Simulation summary

When boron in an interstitial position (Bᵢ) in CaF₂ [Fm3̄m] is calculated with r²SCAN, the minimum B–F interatomic distance in charge state +3 is 1.39 angstrom, the minimum B–F interatomic distance in charge state +1 is 1.46 angstrom, the minimum B–F interatomic distance in charge state 0 is 1.45 angstrom, the minimum B–F interatomic distance in charge state -1 is 1.47 angstrom and the minimum B–Ca interatomic distance in charge state -3 is 2.31 angstrom.
When adsorbate-free Ta(110) is calculated with RPBE on r2SCAN+rVV10 geometries, the workfunction is 4.66 eV.
We ran PBEsol on r2SCAN+rVV10 geometries on a free-standing (001) slab of nonpolar orthorhombic (Pbcn) ZrO₂ with 6 cation layers (H₂O adsorbed on both surfaces at 1 per 28 Å² each, indexed to lattice parameters 5.0, 5.6 and 5.2 Å) (remark: not checked against measurements) and found that its bulk energy of the parent phase with respect to monoclinic P21/c bulk is 159.5 meV per cation.
When SiH3Cl adsorbed on Si-terminated tetragonal MoSi2(112) is calculated with RPBE//rev-vdW-DF2 (remark: the same calculation in rev-vdW-DF2 missed its lab check), the binding energy to the surface (negative if bound) is 0.14 eV and the E_f [SiH₄(g)/HCl(g)/H₂(g) reference] is -0.54 eV.
We ran r²SCAN on Sc-site S at the commensurate Al₃Sc(111)/TaN(0001) heterointerface, with TaN in the WC structure type and Ta-terminated (interfacial solute density of one atom per 0.87 nm², 1:4 surface cells in coincidence at 0°, TaN side strained by -1.6% and -1.6%) (remark: not checked against measurements; an idealized interface, with no sites tried inside the TaN; the host has moments that may be an artifact; the conductor would break within itself first) and found that its E_FS^seg, bulk Al₃Sc substitutional site to Al₃Sc fracture surface (negative if bound) is -2.15 eV.
When an F atom (in C4F6; bonded to C, and to Ta of the surface; one of 2 alike) of reacted octafluorocyclobutane (split into C4F6 (on Ta) and 2 × F (on Ta)) on distorted cubic TaN(100) without adsorbates (surface concentration Γ = 0.65 nm⁻²) is calculated with r2SCAN+rVV10 (remark: the thin slab distorts; the surface is metastable, as it has a lower form; other products may be lower), the F-C bond distance is 1.39 angstrom, the F(adsorbate)-Ta(surface) bond distance is 2.43 angstrom and the vertical offset Δz from the highest non-H atom of the pre-adsorption surface is 1.7 angstrom.
We ran r2SCAN+rVV10 on ZrO₂:Ce (Pca2₁, Ce on 6.25% of cation sites) ((111) thin film, in-plane biaxial strain -1%, one Zr₃₀Ce₂O₆₄ quasirandom supercell, homogeneous ferroelectric switching along the polar/spacer layer-exchange path) and found that its mean anion–cation relative displacement is 0.567 angstrom and its path-averaged effective charge of an anion is -1.97 e.
We ran transition-state theory on r2SCAN+rVV10 on the reaction O-H* + Mo(PhEt)2 → O-Mo(PhEt)(PhEt·H)* (Mo(PhEt)2 = bis(ethylbenzene)molybdenum) at a full inhibitor layer of trimethoxy(propyl)silane (bound by Si(nPr)(OMe)3 + H* → SiC5H13O2* + CH4O; 2.8 per nm²), less one molecule per cell, on amorphous SiO2 with 4.1 OH per nm² (1.45 nm² cell, gas at 10 Pa) (remark: not checked against measurements; an unconfirmed saddle; one patch of a glass that a learned potential made; the slab has a lower form; with estimated vibrations) and found that its E_a(from adsorbed state, 250 °C) in the Arrhenius rate law is 1.61 eV, its base-10 logarithm of the Arrhenius A factor for reaction from the adsorbed precursor state in s⁻¹ at 250 °C is 12.7, its common logarithm of the forward reaction rate coefficient (per second, from the adsorbed state) at 250 °C is -2.8 and its base-10 logarithm of the per-site forward rate in s⁻¹ at 250 °C, assuming no reverse reaction is -9.4.
When W on Nb's site in Nb [Im-3m] is calculated with r²SCAN, the relaxation volume in a 216-site supercell is -2.7 Å^3, the shortest defect–Nb distance is 2.82 angstrom and the Bader charge on the W point-defect atom is -1.02 e.
We ran CCSD(T)//PBE0-D3(BJ) on the gas-phase reaction Sc(OiPr)3 → Sc(OH)(OiPr)2 + propene (remark: not checked against measurements) and found that its single-step barrier height in enthalpy at 298 K is 280.0 kJ/mol.
We ran r2SCAN molecular dynamics on the recoil ejection of W from the surface of bare W(110) (kick along the outward normal to the W atom, which has 10 W-W bonds to the surface and is outermost, 0.85 nm² cell at 0 K) (remark: this method missed its lab check on differences between elements' cohesive energies; the free atom's calculated spin isn't the real one's) and found that its recoil energy at the ejection threshold is 10.7 eV and its ratio of the recoil energy threshold to the removal energy with atoms held fixed is 1.05.
We ran r2SCAN molecular dynamics on the recoil ejection of H from the surface of surface obtained by adding 4.6 H atoms per nm² to bare Cu(111) (individual trajectory of hydrogen recoiling perpendicularly outward from the very top of the slab, initial kinetic energy 2.782 eV, 3 H–Cu bonds to the surface, 0 K, 0.66 nm² cell) and found that its ΔE_pot at 2.41 fs is 0.53 eV, its ΔE_pot at 5.31 fs is 1.53 eV, its ΔE_pot at 9.61 fs is 2.29 eV and its ΔE_pot at 15.12 fs is 2.53 eV.
We ran transition-state theory on r2SCAN+rVV10 on the reaction [C4H7O2]* + Ru(EtCp)2 → EtCp* + [C4H7O2]Ru(EtCp)* (Ru(EtCp)2 = bis(ethylcyclopentadienyl)ruthenium) at a full inhibitor layer of butanoic acid (bound by nPrCOOH → C4H7O2* + ½ H2; 6.3 per nm²), less one molecule per cell, on clean ruthenium (0001) surface (10 Pa gas pressure, 1.57 nm² cell) (remark: not checked against measurements; from a constrained structure, not a true saddle; with estimated vibrations) and found that its base-10 logarithm of the Arrhenius A factor for reaction from the adsorbed precursor state in s⁻¹ at 250 °C is 12.8 and its common logarithm of the forward reaction rate coefficient (per second, from the adsorbed state) at 250 °C is -55.2.
When the gas-phase dissociation GaHEt2⁺ → GaHEt + C2H5⁺ is calculated with ωB97M-V//ωB97X-D3(BJ) (remark: not checked against measurements), the dissociation energy D_0 is 2.67 eV.
When an O atom (bonded to 1 In, 1 Ga and 2 Zn; 2.61 Å from the defect) at an O vacancy (charge +2; the missing O was bonded to 1 In and 2 Ga; nearest metals In at 2.3 Å, Ga at 2.5 Å, Zn at 2.9 Å, Ga at 3.1 Å and Ga at 3.5 Å) in reduced-density amorphous InGaZnO₄ (ρ = 5.53 g cm⁻³) is calculated with r²SCAN (remark: not checked against measurements; a learned potential made the glass; without the cell's charged background, about 0.2 eV higher per unit of positive charge; with the core hole its sign may differ), the initial-state O 1s core-level shift (CLS) from the mean O binding energy in the defect-free film is 0.65 eV and the defect-induced initial-state shift in the O 1s binding energy of the same atom is 0.38 eV.
We ran r²SCAN on CsTe₂O₆ [Fd3̄m] and found that its unit cell dimension a is 10.445 angstrom. When it is measured, a = 10.321 Å (233 K, diffraction).